compound	space group	system	method	remark	result	experiment
BaHfBi2	R-3m	-2% biaxial strain in the (0001) plane	MS-PBEl	-	mean atomic volume 33.1 A^3/atom	-
KNa3Pt2H4	P-4m2	-	PBEsol	without LO-TO splitting	highest-frequency Γ mode without LO–TO splitting 2016 cm⁻¹	-
LaAlWO₆	P312	-	AM05	-	calculated energy band gap 3.03 eV	-
CuNiO2	C2/m	-	r2SCAN+rVV10	doubtful	magnetic moment 0.25 μ_B/atom	-
Al2S3	C2/m	-	HSE06	-	calculated smallest direct gap 2.790 eV	Al2S3 (α, P61): band gap 4.1 eV (300 K)
SrCaSeTe	R3m	-	PBEsol	-	elastic tensor component C13 29.58 GPa; elastic tensor component C33 70.00 GPa; elastic tensor component C44 35.06 GPa; Voigt-Reuss-Hill Poisson ratio ν_VRH 0.239; speed of sound (longitudinal, polycrystalline) 4.153 km/s; transverse acoustic velocity vT in polycrystalline form 2.431 km/s	-
Pt₇Ni₂	P3̄1m	-	PBEsol	-	formation energy from the elements -0.03 eV per atom	-
TiMoN₂	P6̄	with the lattice vectors of ZrMoN₂	r2SCAN	-	mean nearest-neighbor separation 2.071 Å; mean first-shell distance ⟨R⟩ for the Ti site 2.172 Å	-
B2 RuHf	Pm3̄m	-	r2SCAN	-	a-axis length 3.226 Å; D_calc 13.83 g cm⁻³; mean nearest-neighbor separation 2.794 Å; average distance between Hf and its 8 nearest neighbours 2.794 Å	a = 3.225 Å (diffraction)
sodium diselenide (NaSe)	P1̄	-	r2SCAN	-	calculated smallest direct gap 1.432 eV	-
cobalt phosphosulfide (CoPS)	Pmn2₁	+2% strain applied along the [100] axis	r2SCAN	-	lowest zone-center optical phonon frequency (negative if imaginary) 202.2 cm⁻¹	-
ZnGa₂SnN₄	I4̄	-	r2SCAN	-	formation energy from the elements -0.36 eV per atom	-
Ag3Pt4Zn	I4/mmm	-	HSE12s	-	near-Fermi-level density of states (DOS, window half-width ≈ 0.2 eV) 0.283 states/eV per atom	-
CdZn₃S₃Se	R3m	-	PBEsol	-	lowest zone-center optical phonon frequency (negative if imaginary) 41.39 cm⁻¹	-
InCl₂Br	C2/m	[010]–[001] shear strain: +3%	HSE06+D3	-	calculated energy band gap 4.35 eV	-
Ti₂NbSb	Ama2	-	HSE06	-	near-Fermi-level density of states (DOS, window half-width ≈ 0.2 eV) 1.022 states/eV per atom	-